DFT results

Experimentally, CuN2O6 (phase not stated) has a formation enthalpy of -302.9 kJ/mol (298 K). PBEsol predicts that CuN2O6 (space group P-1, #2) has a formation energy per atom of -0.44 eV atom⁻¹. r2SCAN gives BaCuSi (space group P63/mmc) a formation energy per atom of -0.31 eV atom⁻¹. r2SCAN gives NbRbOCl4 (space group P4, #75) a formation energy per atom of -2.05 eV atom⁻¹. Measurements on FeAsO4 (P21/c) find a formation enthalpy of -899 kJ/mol (298.15 K, calorimetry). r²SCANh gives FeAsO4 (space group Cmcm, #63) a formation energy per atom of -1.53 eV atom⁻¹. r²SCAN+U+rVV10 predicts that FeLiK2Cl6 (space group I4/mcm, #140) has a formation energy per atom of -1.72 eV atom⁻¹. PBE gives Sn3TlAuNa4 (space group Cc, #9) a formation energy per atom of -0.24 eV atom⁻¹. r2SCAN gives ScMnNi2Sb2 (space group I-42d) a formation energy per atom of -0.64 eV atom⁻¹. r2SCAN predicts that Ni8MnCa3 (space group R3m, #160) has a formation energy per atom of -0.14 eV atom⁻¹.